Computed values

[GGA-PBE] orthorhombic NiSi [Pnma]: D(E) averaged from about 0.4 eV below to about 0.4 eV above EF = 0.289 states/eV per atom
[PBE+D3(BJ)] Ag₂CaH₂Cl₂ [P4/mmm] (remark: without LO-TO splitting): maximum zone-center phonon frequency (no LO-TO splitting) = 1664 cm-1
[PBE+D3(BJ)] HgZnS2 [P63mc], +2.25% uniaxial strain along [1-100]: mh* (harmonic average over directions) = 0.225 m₀, energy relative to the unstrained structure = 1.445 meV atom⁻¹, uniaxial stress σ (positive in tension) = 0.917 GPa
[GGA-PBEsol] hcp Ni: crystal density = 9.378 g/cm³, average nearest-neighbor distance = 2.443 Å, a-axis lattice constant = 2.443 Å, lattice constant c = 4.020 Å, closest interatomic contact involving nickel = 2.443 Å; vs measured: a = 2.495, c = 4.048 Å (hcp, 298 K); Ni (Fm-3m): density = 8.85 g/cm³ (99.5% pure)
[LDA] Cu2O [Pn-3m]: mh* (harmonic average over directions) = 0.309 m₀, Hill-averaged shear modulus GH = 3.00 GPa, VRH-averaged elastic modulus E = 8.94 GPa, C11 = 158.5 GPa, C12 = 143.5 GPa; vs measured: hole mass = 0.58 m_e (cyclotron resonance), shear modulus = 10.3 GPa (single crystal, ultrasonic), Young's modulus = 30.12 GPa (cuprite, 293 K), C11 = 121 GPa (cuprite, simple cubic, quoted earlier experiment), C12 = 100.3 GPa (pulse-echo)
[GGA-PBEsol] M'-YTaO₄, -2% [010] uniaxial strain: mh* (harmonic average over directions) = 1.918 m₀
[PBE+U] Co2VO3F3 [Pmn21]: E_form = -2.2 eV atom⁻¹
[rev-vdW-DF2] GeO [Cmc21], at 1 GPa: volume = 15 A^3/atom
[GGA-PBE] TiTa₃Co₈ [P3m1], -0.75% [0001] uniaxial strain: D(E) averaged from about 0.4 eV below to about 0.4 eV above EF = 1.353 states/eV per atom
[GGA-PBEsol] Al4SbAs3 [P-43m], +2.25% biaxial strain in the (001) plane: energy relative to the unstrained structure = 7.304 meV atom⁻¹, avg. in-plane stress (+ = tension) = 2.093 GPa
[r²SCAN] LiFeAs [P4/nmm], spin-restricted (remark: doubtful: it includes the strain energy of another functional's geometry): E − EFM (reference started ferromagnetic) = 145.6 meV per Fe atom
[rigid-ion Morse (force field)] alpha-Cr₂O₃, -3% (0001) biaxial strain: energy relative to the unstrained structure = 23.48 meV atom⁻¹, avg. in-plane stress (+ = tension) = -13.13 GPa